Calculations on trigonal TlIrTe2 (P-3m1) with HISS yield a min. optical phonon freq. at Γ (imag. as negative) of 33.53 1/cm.
With r²SCAN, we obtain for orthorhombic Nb5Cu (Cmmm) (remark: without LO-TO splitting) a top zone-centre optical mode of 238 1/cm.
With r2SCANh, we obtain for trigonal GeGaAsSe (P3m1) a calculated smallest valence-to-conduction band gap at the same k-point of 1.262 eV.
Calculations on trigonal LaScNi2Sn2 (P-3m1) with HISS (remark: without LO-TO splitting) yield a top zone-centre optical mode of 242 1/cm.
With r2SCAN+D3(BJ)-ATM, we obtain for trigonal Mg2SiO4 (P-3m1) ((0001) biaxial strain, ε = +2%) (remark: without LO-TO splitting) a top zone-centre optical mode of 983 1/cm. As measured, unstrained Mg2SiO4 (Fd-3m) has a highest zone-centre phonon of 834 cm⁻¹ (Raman).
With mBEEF, we obtain for HfTiN2 (Pmma) (remark: doubtful: it includes the strain energy of another functional's geometry) an E_form of -1.7 eV per atom.
Calculations on monoclinic RbKAuP (P2_1/m) with GGA-PBEsol yield a compression modulus of 23 GPa.
With PET-OMAD-S (machine-learned potential), we obtain for triclinic ScBi2SbS6 (P1) (uniaxial strain ε = +1.2% along [001]) an energy relative to the unstrained structure of 0.495 meV per atom and a longitudinal stress in uniaxial tension (+) or compression (−) of 0.538 GPa.
With GGA-PBEsol, we obtain for cubic LiTeF6 (Fm-3m) (remark: without LO-TO splitting) a top zone-centre optical mode of 582 1/cm.
Calculations on cubic NiV (Pm-3m) (cell parameters taken from MoV) with optB88-vdW+SOC yield a magnetic moment of 1.0 μ_B/atom.
With r2SCAN+D3(BJ), we obtain for Sn3SeS5 (P3m1) (+1.5% biaxial strain in the (0001) plane, other dimensions held) a min. optical phonon freq. at Γ (imag. as negative) of 20.23 1/cm.
With GGA-PBEsol, we obtain for monoclinic Ba3Ca2As4 (C2/m) a volume of 31 Å³ per atom.
Calculations on monoclinic Sr2TlInCl2Br4 (Pm) with r²SCAN yield a volume of 35 Å³ per atom.
Calculations on hexagonal VNiC (P-62m) with SevenNet-l3i5 (machine-learned potential) (remark: doubtful: it relaxed to a cell whose proportions differ from the given one's by over 8%) yield a min. optical phonon freq. at Γ (imag. as negative) of -144.1 1/cm.
Calculations on AgAu2TeSe3I (Cm) (+1.5% uniaxial strain along [001]) with GGA-PBEsol (remark: without LO-TO splitting) yield a top zone-centre optical mode of 213 1/cm.
Calculations on monoclinic Mg2CoZn2Hg (C2/m) (cell parameters taken from Mg2CoZn2Cu) with PET-OMat-S (machine-learned potential) yield a min. optical phonon freq. at Γ (imag. as negative) of 12.53 1/cm.